Computed values

Crystal; Symmetry; Case; Theory; Mean atomic volume [Å³/atom]; lab value
InGaAl2O6; Cm; +1.5% biaxial strain in the (010) plane; DFT (LDA); 10.8; -
dicobalt silicide; P63/mmc, hexagonal; -; SevenNet-0 (machine-learned potential); 10.6; Co2Si (Pnma): volume = 10.89 Å³/atom (diffraction)